First-principles data

With WC, we obtain for a (001) slab of copper (roughly 7 Å in thickness, outermost Cu sites occupied by Al) a density of states N(E) averaged over approximately EF ± 0.2 eV of 0.481 states/eV per atom.
With DFT-r2SCAN, we obtain for KNi2Se2(100) (I4/mmm, no. 139) (7.7 Å slab) a density of states N(E) averaged over approximately EF ± 0.2 eV of 0.965 states/eV per atom.
With DFT-PBEsol, we obtain for Pd2GeSi (P21/m, no. 11) a density of states N(E) averaged over approximately EF ± 0.2 eV of 0.251 states/eV per atom.
With DFT-PBE, we obtain for the (010) surface of CoNiGeSi (P21/m) (9.7 Å film) a density of states N(E) averaged over approximately EF ± 0.2 eV of 0.498 states/eV per atom.
Calculations on WCu5(10-10) (P6322, no. 182) (11.7 Å slab) with DFT-PBE yield a density of states N(E) averaged over approximately EF ± 0.2 eV of 0.843 states/eV per atom.
With DFT (LDA), we obtain for a (111) film of AuBi2 (about 8 Å thick, with Sb for the outermost Bi) a density of states N(E) averaged over approximately EF ± 0.2 eV of 0.518 states/eV per atom.
Calculations on a sheet of Ge2PbC3 (P3m1) (1 layer) with DFT (LDA) yield a density of states N(E) averaged over approximately EF ± 0.2 eV of 0.174 states/eV per atom.
Calculations on AlB2-type chromium diboride(11-20) (P6/mmm, no. 191) (4.4 Å slab) with DFT-PBEsol yield a density of states N(E) averaged over approximately EF ± 0.2 eV of 0.530 states/eV per atom, a degree of spin polarisation around EF of 21.42 % and a maximum atom-resolved spin moment of 0.410 Bohr magnetons.
With DFT-PBEsol, we obtain for the (11-20) surface of TiHfCN (R3m) (6.3 Å film) a density of states N(E) averaged over approximately EF ± 0.2 eV of 0.434 states/eV per atom.
With DFT-PBEsol, we obtain for ScVSiGe (Pmc21, no. 26) a density of states N(E) averaged over approximately EF ± 0.2 eV of 0.403 states/eV per atom.
Calculations on the (001) surface of lautite (CuAsS) (Pnma) (10.7 Å film) with PBE+D4 yield a density of states N(E) averaged over approximately EF ± 0.2 eV of 0.422 states/eV per atom.
With DFT-PBEsol, we obtain for CuFe (R-3m, no. 166) a density of states N(E) averaged over approximately EF ± 0.2 eV of 0.840 states/eV per atom, a mean Fermi velocity ⟨vF⟩ of 3.840 10⁵ m/s, a degree of spin polarisation around EF of -47.30 % and a maximum atom-resolved spin moment of 2.455 Bohr magnetons. As measured, Fe0.5Cu0.5 (alloy, Fm-3m) has an ordered moment of 2.35 μB (for Fe, low-temperature saturation magnetization).
Calculations on CoPd(10-10) (P-3m1, no. 164) (9.1 Å slab) with PBE+rVV10L yield a density of states N(E) averaged over approximately EF ± 0.2 eV of 1.030 states/eV per atom, a degree of spin polarisation around EF of -63.35 % and a maximum atom-resolved spin moment of 1.895 Bohr magnetons.
With DFT-r2SCAN, we obtain for Si2CGe (P3m1, no. 156) a density of states N(E) averaged over approximately EF ± 0.2 eV of 0.179 states/eV per atom and a mean Fermi velocity ⟨vF⟩ of 4.718 10⁵ m/s.
With DFT-PBE, we obtain for a sheet of TiSn2Se6 (C2/m) (1 layer) a density of states N(E) averaged over approximately EF ± 0.2 eV of 0.240 states/eV per atom.
With RPBE, we obtain for PbBi(001) (Fm-3m, no. 225) (9.6 Å slab) (remark: doubtful) a density of states N(E) averaged over approximately EF ± 0.2 eV of 0.731 states/eV per atom.